DFT results

Task: estimate the GGA-PBEsol result for LiFe2AgO6 (R32).
Answer: formation energy from the elements -1.0 eV atom⁻¹

Q: What does r²SCAN give for alpha-germanium?
A: The temperature of fusion (T_fus) is 1350 K.
As measured, Ge (Fd-3m) has a melting point of 1210 K (handbook value).

Task: estimate the vdW-DF-C09 result for L10 PtPd (No. 123) ((001) in-plane biaxial strain of -1.5%).
Answer: frequency of the lowest Γ-point optical mode (negative values denote imaginary frequencies) 136.6 cm^-1

Q: What does GGA-PBE give for Ag2 Cu1 In1 (No. 156) (at 6 gigapascals)?
A: The D(E) averaged from about 0.4 eV below to about 0.4 eV above EF is 0.288 states/eV per atom.

Task: estimate the SevenNet-l3i5 (machine-learned potential) result for Ag1 Co3 Ni2 (No. 164).
Answer: volume per atom 12 Å^3/atom

Task: estimate the PET-OMAD-S (machine-learned potential) result for LaY3Pt4Bi4 (Cm) (+2.4% biaxial strain in the (001) plane, other dimensions held).
Answer: energy relative to the unstrained structure 17.77 meV per atom and average in-plane stress (tensile positive) 4.429 GPa

Task: estimate the PET-OMat-S (machine-learned potential) result for Sn3 Sr4 (No. 220).
Answer: frequency of the lowest Γ-point optical mode (negative values denote imaginary frequencies) 45.83 cm^-1

Task: estimate the GGA-PBEsol result for Al1 Ga1 N2 (No. 31) ((100) in-plane biaxial strain of -3%).
Answer: directionally averaged hole effective mass (harmonic mean) 0.634 m₀, energy relative to the unstrained structure 24.09 meV per atom and average in-plane stress (tensile positive) -11.64 GPa

Task: estimate the GGA-PBE result for double perovskite barium magnesium tungstate (-4.5% uniaxial deformation along [001], cell otherwise fixed).
Answer: mean NN distance 2.117 Å, d_min(O–first shell) 1.913 Å and maximum first-shell bond length around oxygen 2.140 Å

Q: What does GGA-PBE give for Nb1 O4 Os1 (No. 65) (-1% [100] uniaxial strain)?
A: The D(E) averaged from about 0.2 eV below to about 0.2 eV above EF is 0.524 states/eV per atom, the energy relative to the unstrained structure is 1.452 meV per atom and the longitudinal stress in uniaxial tension (+) or compression (−) is -4.248 GPa.

Task: estimate the HSE result for CoBr2 (P-3m1).
Answer: largest atomic spin magnetic moment 2.685 μ_B
Experiment gives CoBr2 (P-3m1) an ordered moment of 2.8 μB (for Co, neutron diffraction).

Task: estimate the PBE+D3(BJ) result for Nb1 S4 W1 (No. 187) (shear strain of +1.12% between the [1-100] and [11-20] directions).
Answer: D(E) averaged from about 0.2 eV below to about 0.2 eV above EF 0.422 states/eV per atom, energy relative to the unstrained structure 0.555 meV per atom and shear stress σs 0.873 GPa